DFT results

revPBE gives ZB AsGa (-1.5% uniaxial strain along [111]) (remark: without LO-TO splitting) a highest zone-center phonon of 258 cm-1. In the lab, unstrained AsGa (F-43m) shows a highest zone-centre phonon of 269 cm⁻¹ (far-infrared ellipsometry).

PBE0 gives InGa2B2As5 in I-4m2 (on the lattice of InGa2B2P5) a theoretical smallest direct gap of 1.493 eV.

optB88-vdW gives 24R-SiC in R3m (+3% biaxial strain in the (0001) plane, other dimensions held) an electron effective mass of 0.43 m_e. When unstrained SiC (phase not stated) is measured, the electron mass is 0.6 m_e.

TPSS gives Ag5Pb2O6 in P-31m a density of states within about 0.4 eV of the Fermi level of 0.102 states/eV per atom.

LDA predicts that Cd4SSe2Te in Pm (+1% biaxial strain in the (001) plane) (remark: doubtful: the gap is so narrow that the bands may be crossed or inverted) has a theoretical band gap of 0.14 eV.

PW91+U predicts that Ge2O6SnZr in I4mm (at 6 GPa) has a volume of 13.4 Å³/atom.

PBE+D4 gives As2Br2Na3P in Fmm2 a hole mass (harmonic mean over directions) of 0.618 m_e.

r²SCAN predicts that Ca2H6Os in Fm-3m (+1% biaxial strain in the (110) plane) has an energy relative to the unstrained cell of 0.665 meV/atom and a mean in-plane stress, positive in tension of 1.298 GPa.

PET-OMat-S (machine-learned potential) predicts that AlGaInSb3 in Imm2 (+1% biaxial strain in the (100) plane) has an energy relative to the unstrained cell of 1.725 meV/atom and a mean in-plane stress, positive in tension of 0.849 GPa.

PET-OMat-S (machine-learned potential) predicts that Ga4P3As in Cm has a volume of 21.6 Å³/atom.

PBEsol gives MoO6W in Cmcm (-4.5% biaxial strain in the (001) plane) a strain normal to the (001) plane of 1.592 %.

PBE+U gives Cr2F12KNa3 in P-4m2 a formation energy of -2.86 eV/atom.

r2SCAN+rVV10 predicts that ReS4W in P-6m2 has a magnetic moment of 0.16 μB/atom.

vdW-DF-cx predicts that LaNbO6Pb2 in Pmm2 (remark: doubtful: it includes the strain energy of another functional's geometry) has a formation energy of -2.34 eV/atom.

SCAN gives Pt2Si2Y in P4/nmm (remark: doubtful: it includes the strain energy of another functional's geometry) a formation energy of -1.34 eV/atom.

mBJ predicts that GeO4Si in P2 (-0.5% uniaxial strain along [001]) has a theoretical smallest direct gap of 6.962 eV.

HSE03 gives SSeZn2 in P-4m2 a theoretical band gap of 2.62 eV.

SevenNet-l3i5 (machine-learned potential) predicts that Ge5Si3 in P3m1 has a volume of 22.5 Å³/atom.

r²SCAN predicts that a free-standing 2D crystal of BiGe2S5Sb (+2.25% biaxial strain in its plane) (remark: doubtful) has an ionization potential of 5.79 eV.

PBE predicts that a free-standing 2D crystal of S2Sn has an ionization potential of 6.83 eV.

HSE06@PBE predicts that BaCa2F6 in P-3m1 (-0.8% biaxial strain in the (0001) plane) has a theoretical band gap of 8.86 eV.

PBE gives Nb2W5 in C2/m a density of states within about 0.2 eV of the Fermi level of 0.423 states/eV per atom.

PBEsol predicts that Ge9Si3Sn4 in P3m1 has a volume of 25.1 Å³/atom.

GFN1-xTB (tight binding) gives B3N2P in Cm a lowest optical phonon at the zone centre (negative if imaginary) of 294.6 cm⁻¹.

PBEsol gives wurtzite InSb (-0.5% biaxial strain in the (0001) plane) a lattice constant a of 4.577 Å, a lattice constant c of 7.588 Å, a density of 5.708 g/cm³, a mean distance to the nearest neighbour of 2.813 Å, a shortest distance from In to its first shell of neighbours of 2.813 Å and a longest distance from In to its first shell of neighbours of 2.828 Å. As measured, InSb (P63mc) has a = 4.571, c = 7.522 Å (nanostructure, X-ray diffraction). As measured, unstrained InSb (cubic, F-43m) has a density of 5.775 g/cm³ (300 K).

PBEsol gives wurtzite AlSb in P6_3mc (-2.4% biaxial strain in the (11-20) plane) an energy relative to the unstrained cell of 11.42 meV/atom and a mean in-plane stress, positive in tension of -2.586 GPa.

PBEsol gives Zn5Se4Te in I-4m2 (+1.5% shear strain between [110] and [001]) an electron effective mass of 0.09 m_e.

PBEsol gives Ag5PS4Cl2 in Amm2 (+2% uniaxial strain along [001]) an electron effective mass of 0.22 m_e.

MACE-MPA-0+D3(BJ) (machine-learned potential) predicts that Ga5InS2Se4 in Cm has a volume of 24.6 Å³/atom.

PBEsol gives LuO7Si2Y in C2/m (-1% biaxial strain in the (100) plane) a volume of 12.6 Å³/atom.

PBE predicts that Fe2NiPt in P3m1 (on the lattice of Ru2PtNi) (remark: doubtful) has a Drude plasma energy (along c) of 4.269 eV.

PBE gives O8Si2TaY in I-4 a density of 6.167 g/cm³, a mean distance to the nearest neighbour of 1.749 Å, a lattice constant a of 4.771 Å, a lattice constant c of 10.74 Å and a mean distance from the Y site to its 8 nearest neighbours of 2.324 Å.